First-principles data

GW (G0W0 from LDA) run on CsCl-type CsBr (space group Pm-3m) finished: calculated bandgap energy = 6.7 eV [observed: band gap 7.3 eV]
B3LYP run on LaAgO2 (space group R-3m) finished: calculated bandgap energy = 4.7 eV